DFT results

crystal & symmetry & measured & method & volume [Å³ per atom] \\
\hline
KCa$_{2}$MnCl$_{8}$ & P2/m, No. 10 & - & r2SCAN+U+rVV10 & 26.9 \\
MgHgNpI6 & P312 & - & r2SCAN+rVV10 & 44.2 \\
Eu$_{3}$Rh$_{4}$Al$_{12}$ & P6$_{3}$/mmc, No. 194 & volume = 17.26 Å³/atom (293 K, diffraction) & r²SCAN & 17.1 \\
CrTaO4 & C2/m & - & r2SCAN+U & 12.5 \\
Li$_{2}$EuSi & Pmmn, No. 59 & - & r²SCAN & 21.7 \\
Tl3Bi2ScSe6 & C2/m & - & r2SCAN+rVV10 & 28.3 \\
V$_{3}$Cr$_{2}$Mn & P4/mmm, No. 123 & - & r²SCAN & 12.7 \\
La2Co2Ag & Cmmm & - & r²SCAN & 22.7 \\
Fe$_{2}$Rh$_{3}$Al & Cmmm, No. 65 & - & r²SCAN & 13.3 \\
Ba2MnHfSe5 & Cmc21 & - & r2SCAN+rVV10 & 28.0 \\
Ni$_{5}$In & Cmmm, No. 65 & - & r²SCAN & 11.9 \\
ZrPd$_{6}$Pt & P4/mmm, No. 123 & - & r²SCAN & 15.5 \\
UPu$_{3}$P$_{4}$ & Pm$\bar{3}$m, No. 221 & - & r²SCAN & 23.4 \\
ReSi2O3(PO4)3 & P-1 & - & r²SCAN & 13.4 \\
C$_{5}$H$_{5}$NS & P2$_{1}$/c, No. 14 & volume = 10.77 Å³/atom (223 K, diffraction) & r2SCAN+rVV10 & 10.2 \\
Ti$_{4}$Nb$_{2}$C$_{3}$S$_{3}$ & C2/c, No. 15 & - & r²SCAN & 12.9 \\
Ac$_{2}$Ga$_{2}$S & R$\bar{3}$m, No. 166 & - & r2SCAN+rVV10 & 26.9 \\
Cs3Ca2PaS6 & C2/m & - & r2SCAN+rVV10 & 29.4 \\
Sr$_{2}$NiPdP$_{2}$ & P$\bar{6}$m2, No. 187 & - & r²SCAN & 21.0 \\
Zr$_{2}$NiPtCu$_{2}$In$_{2}$ & P$\bar{4}$m2, No. 115 & - & r²SCAN & 16.5 \\
triiron tetraoxide (Fe$_{3}$O$_{4}$) & Cmcm, No. 63 & Fe3O4 (Fd-3m): volume = 10.56 Å³/atom (diffraction) & r2SCAN+U & 9.9 \\
KFe2PdI8 & P-1 & - & r2SCAN+U+rVV10 & 36.8 \\
La7AuBr12 & P-1 & - & r2SCAN+rVV10 & 34.7 \\
TlBa$_{3}$I$_{2}$ & Immm, No. 71 & - & r2SCAN+rVV10 & 44.2 \\